AgMg$_4$Sr [Cmcm]; r2SCAN; volume per atom: 26.2 Å^3/atom
corundum-type Mg$_4$O$_9$Ta$_2$; r2SCAN+rVV10; volume per atom: 10.7 Å^3/atom; vs experiment: volume 10.82 Å³/atom (diffraction)
BaCuS$_3$Y [Cmcm]; r2SCAN+rVV10; volume per atom: 22.8 Å^3/atom
BeCd$_4$Te$_5$ [I$\bar{4}$]; vdW-DF3-opt2; volume per atom: 31.9 Å^3/atom
Fe5Ni7 [P4/mmm]; r2SCAN+rVV10; volume per atom: 10.9 Å^3/atom
CaHfO$_3$ [R$\bar{3}$]; r2SCAN; volume per atom: 13.5 Å^3/atom
As$_{16}$P$_{16}$PbSi$_{16}$Zn$_{15}$ [C2]; r2SCANh; volume per atom: 20.4 Å^3/atom
Ge3Te2Se [P-3m1]; r2SCAN+rVV10; volume per atom: 24.7 Å^3/atom
GaSn15O32 [Fmmm]; B3LYP; volume per atom: 12.3 Å^3/atom
OSn$_3$Zr$_5$ [P6$_3$/mcm]; r2SCAN; volume per atom: 19.8 Å^3/atom
wurtz-stannite CdLi$_2$S$_4$Sn; HSE06+D3; volume per atom: 21.6 Å^3/atom; vs experiment: volume 22.48 Å³/atom (296 K, diffraction)
AlAs$_3$Ca$_2$Pt$_7$ [I$\bar{4}$m2]; r2SCAN; volume per atom: 17.9 Å^3/atom
B$_2$BiFeO$_6$ [R$\bar{3}$]; r2SCAN+U; volume per atom: 10.8 Å^3/atom
Cu$_2$Se$_2$SnTe$_2$Zn [C2]; HSE06; volume per atom: 26.2 Å^3/atom
Hf2Ni2Sn [P42/mnm]; r2SCAN; volume per atom: 16.6 Å^3/atom
TlSr16Co7Nb8O48 [Fm-3m], no spin; r2SCAN+U; volume per atom: 12.1 Å^3/atom